Sr2CN2F2(11-20) (space group P-3m1, #164), 8.0 Å slab / DFT-PBEsol / IP: 4.2 eV
Sb4S3Te3 (space group P2/m), sheet, 2 layers / vdW-DF-cx (remark: doubtful: the cells may differ in a second way, such as a distortion that only some of them made, so their differences needn't come from the stated change) / CBM depth below vacuum: 5.0 eV
InGaS3 (space group P6_1, #169) / r2SCAN+D4 / computed largest energy gap near the Fermi level: 2.631 eV / computed highest occupied to lowest unoccupied eigenvalue gap: 2.631 eV; vs lab value: band gap 2.73 eV (imaging spectroscopic ellipsometry)
HgIn2Se2Te2 (space group C2), Pb substituting for In (site 1 of 2), 1 in 10 / TM (remark: doubtful) / net spin magnetic moment per cell: 0.499 Bohr magnetons / max. atomic spin moment m_s: 0.063 Bohr magnetons
BaMg2AgSi (space group I4mm, #107), V_Ag⁰ center, 25-atom simulation cell, with respect to the elemental phases / vdW-DF-cx (remark: doubtful: it includes the strain energy of another functional's geometry) / formation enthalpy: 1.1 eV
NbW2MoS8 (space group Pm, #6), 2D sheet, 1 monolayer / HSE06+D3(BJ) / workfunction: 6.1 eV
ScAlN2 (space group Pmc21) / PET-OMAD-S (machine-learned potential) / E_form: -1.6 eV/atom
SrZn2 (space group P6/mmm, #191) / hybrid DFT (HSE06) / N(E) within ~0.2 eV of E_F: 0.610 states/eV per atom / mean Fermi velocity ⟨v_F⟩: 7.105 10⁵ m/s
SrLaCuTe3 (space group P2_1/m, #11) / WC / electron effective mass: 0.46 m₀
Al3PSb2 (space group Pm, #6), V_Sb⁰ center (site 1 of 4), 48-atom simulation cell, with respect to the elemental phases / MS-PBEl (remark: doubtful: it includes the strain energy of another functional's geometry) / formation enthalpy: 2.8 eV
CaAl2O4 (space group P2_1/m, #11), substitutional vanadium on the Ca site, substituted fraction x = 1/4 / r2SCAN+rVV10 / computed highest occupied to lowest unoccupied eigenvalue gap: 2.278 eV
Mg2CdSc3Ta3 (space group Fmm2) / DFT-PBEsol / ρ: 7.753 g/cm3 / mean NN distance: 2.887 angstrom / lattice constant a: 4.081 angstrom / lattice constant b: 12.36 angstrom / lattice parameter c: 14.25 angstrom / mean bond length at the Mg site for 12-fold coordination: 3.117 angstrom
Hf4Zr2C3O2 (space group C2, #5) / DFT-PBEsol / E_form: -1.6 eV/atom
Cu3AgZn2Ge2Se8 (space group C2, #5) / optPBE-vdW (remark: doubtful: it includes the strain energy of another functional's geometry) / E_form: -0.3 eV/atom
MnZnGa2 (space group P4/mmm), Cu substituting for Zn, 1 in 8 / hybrid DFT (HSE06) / substitutional energy: -0.1 eV
Co2ZrSi2 (space group I4/mmm), In substituting for Co, 10% In / HSEsol / N(E) within ~0.4 eV of E_F: 0.344 states/eV per atom
NaMg2InSe4(100) (space group I-42m, #121), 6.2 Å slab / BEEF-vdW / IP: 5.6 eV
Ir5RhSn8 (space group P1, #1) / SevenNet-0 (machine-learned potential) / average volume per atom: 21 Å³/atom
LaFe2Si(11-20) (space group R3m, #160), 7.8 Å slab / mBEEF / N(E) within ~0.2 eV of E_F: 0.757 states/eV per atom / spin polarisation near the Fermi level: -22.33 % / max. atomic spin moment m_s: 2.455 Bohr magnetons
ZrNi4Cu (space group F-43m, #216) / AM05 / N(E) within ~0.4 eV of E_F: 0.736 states/eV per atom
Pd2Zn3Al2 (space group C2/m), (001) surface, 12.6 Å film / DFT (r2SCAN) / surface formation energy: 1.7 J m⁻²
Ru2RhCo2Al5 (space group P1), Ni substituting for Co (14-fold site), 1 in 6 / DFT-PBEsol / N(E) within ~0.4 eV of E_F: 0.469 states/eV per atom
Cs2MoOBr5(100) (space group I4mm, #107), 11.2 Å slab / hybrid DFT (HSE06) / surface formation energy: 0.1 J m⁻²
YBr3, V_Y⁰ center in a sheet, supercell size: 32 atoms / DFT (LDA) / computed largest energy gap near the Fermi level: 2.803 eV / computed highest occupied to lowest unoccupied eigenvalue gap: 0.634 eV
Pt2ZnSi2(110) (space group C2/m, #12), 8.2 Å slab / DFT (r2SCAN) / workfunction: 4.9 eV
Ag3NO3Se (space group R3c), Sn substituting for Ag, 1 in 12 / hybrid DFT (HSE06) / substitutional energy: 0.6 eV
BiNiF6 (space group R-3), Cd substituting for Ni, 1 in 4 / hybrid DFT (HSE06) (remark: doubtful) / net spin magnetic moment per cell: 2 Bohr magnetons
Ga3Al2As5(100) (space group I-4m2, #119), 4.0 Å slab / DFT (LDA) / IP: 5.5 eV
NbV2Cr21 (space group C2/m, #12) / HSEsol / computed band gap: 0.0 eV
Ta5Mo4Co (space group P4/mmm, #123) / vdW-DF3-opt1 / computed band gap: 0.0 eV
La2PAs (space group P4/mmm, #123), P_i⁰ center, 32-atom simulation cell, with respect to the elemental phases / hybrid DFT (HSE06) (remark: doubtful: it includes the strain energy of another functional's geometry) / formation enthalpy: 1.8 eV
CoCu3Al6 (space group P3m1, #156), Zn_Al center (site 6 of 6), substituted fraction x = 1/18 / DFT-PBEsol / N(E) within ~0.4 eV of E_F: 0.213 states/eV per atom